Benchmark for CdTlN3O6 (R3)

Lattice constant a
- calculated, r2SCAN: 7.614 Å
- calculated, HSE06: 7.713 Å
- expt.: 7.622 Å (295 K, X-ray powder diffraction)
- expt.: 7.62 Å (powder X-ray diffraction)

Volume
- calculated, SevenNet-0 (machine-learned potential): 15.17 Å³/atom
- calculated, r2SCAN: 13.92 Å³/atom
- calculated, r²SCAN+rVV10: 13.51 Å³/atom
- calculated, HSE06: 14.53 Å³/atom
- calculated, SevenNet-l3i5 (machine-learned potential): 14.97 Å³/atom
- calculated, PBEsol: 13.86 Å³/atom
- expt.: 14.07 Å³/atom (diffraction)

Lattice constant c
- calculated, HSE06: 9.304 Å
- calculated, r2SCAN: 9.151 Å
- expt.: 9.23 Å (295 K, X-ray powder diffraction)